Simulation summary

When Mn9Fe4Ga11(310) surface (space group Cmmm) is calculated with r2SCAN, the surface energy σ is 1.36 J/m².
When barium fluorosilicate (space group R-3m) is calculated with HSE06, the theoretical Eg^dir is 10.04 eV, the theoretical E_gap with SO coupling is 10.04 eV, the ρ is 4.35 g/cm^3 and the formation energy ΔEcp relative to the most competing phases is -121 meV per atom. Measurements on it find a density of 4.279 g/cm³ (288 K).
When lanthanum(III) molybdate (space group C2/c) is calculated with HSE06, the theoretical bandgap is 5.26 eV. Experimentally, it has a band gap of 3.6 eV (crystalline La2Mo3O12 with isolated MoO4 tetrahedra, powder, diffuse reflectance).
We ran derived from HSE06, and from the study of doping limits (r2SCAN, against HSE06's band edges) on tetragonal rutile stannic oxide and found that its doping-limit window width is 4.78 eV.
We ran HSE06 on magnesium iodate (space group P3) and found that its theoretical bandgap is 4.84 eV.
When FeZn7 (space group Fm-3m) is calculated with r2SCAN, the shear modulus is 39 GPa and the elastic modulus is 104 GPa.
When silicon monoselenide(101) surface (space group Pnma) is calculated with r2SCAN+D4, the surface energy σ is 0.17 J/m².
We ran r2SCAN+rVV10 on Cd2AuGaTe2S2 (space group Cm) and found that its cell volume per atom is 28.9 A^3/atom.
We ran r2SCAN on Ca2Zn2P3 (space group C2/m) and found that its lowest antisite pair formation energy is 2.39 eV.
When Cu3TiS4 (space group I-42m) is calculated with r2SCAN+rVV10, the maximum atomic magnetic moment μ_max is 0.17 μ_B, the μ0M is 0.07 T, the abs((N_↑ − N_↓)/(N_↑ + N_↓)) at EF is 56 % and the E(lowest non-FM order) − E(FM) is 6 meV per magnetic atom.
When BaPd2In3 (space group Cmcm) is calculated with r2SCAN, the enthalpy of formation is -0.64 eV per atom.
When Ho2Pd2Pb (space group P4/mbm) is calculated with r2SCAN, the shear modulus is 32 GPa and the elastic modulus is 87 GPa.
We ran PBEsol on a dilute Bi solute in β-ZrSi (space group Cmcm) and found that its bismuth heat of solution is 1.71 eV, its ΔH_sol(Bi) at saturation is 1.98 eV and its V(cell with one Bi solute) − V(pristine cell) is 13.5 Å³.
We ran a hydrogen-like model (on r2SCAN+rVV10's band mass) on V_{S} in metacinnabar (mercuric sulfide) (remark: a hydrogen-like estimate) and found that its energy distance from the anion vacancy's deepest charge transition level to the closer band edge with the HSE06 hybrid functional is 0.01 eV and its EC − ED (HSE06) is 0.00 eV.
When lithium ruthenate(021) surface (space group C2/m) is calculated with r2SCAN, the E_vac − EF is 3.82 eV.
We ran r2SCAN+rVV10 on BST50(211) surface (space group P4/mmm) and found that its surface energy σ is 1.49 J/m².
We ran r2SCAN on HfZrC2 (space group P4/mmm) and found that its ρ is 9.54 g/cm^3, its formation energy ΔEcp relative to the most competing phases is 5 meV per atom, its E_coh is 7.86 eV per atom and its electronic DOS g(EF) is 0.12 per eV per atom.
When KSn2Se4 (space group Cm) is calculated with r2SCAN, the ρ is 4.18 g/cm^3, the formation energy ΔEcp relative to the most competing phases is -3 meV per atom and the E_coh is 3.20 eV per atom. In the lab, KSn2Se4 (monoclinic) shows a density of 4.38 g/cm³ (single crystal, calculated from X-ray cell).
We ran r2SCAN, against HSE06's band edges on Al_{i} in triclinic La2W2O9 and found that its distance of the deepest charge transition level from the closer band edge is 1.10 eV.
When Ba3HfTa4O15 (space group P4/mbm) is calculated with HSE06, the theoretical Eg^dir is 3.82 eV and the theoretical E_gap with SO coupling is 3.79 eV.
When C4N4Te (space group P212121) is calculated with HSE06, the theoretical Eg^dir is 2.25 eV.
We ran G0W0@r2SCAN on alpha-Ba2ZrF8 (start: r²SCAN) and found that its smallest direct quasiparticle gap from G0W0 on top of r2SCAN is 10.54 eV and its offset of the smallest direct gap above the band gap in G0W0 starting from r2SCAN is 0.00 eV.
When Sr8Al11NbO24Se2 (space group P-4) is calculated with r2SCAN, the enthalpy of formation is -3.15 eV per atom.
We ran HSE06 on Ag2Zn(CO3)2 (space group R-3) and found that its enthalpy of formation is -1.09 eV per atom.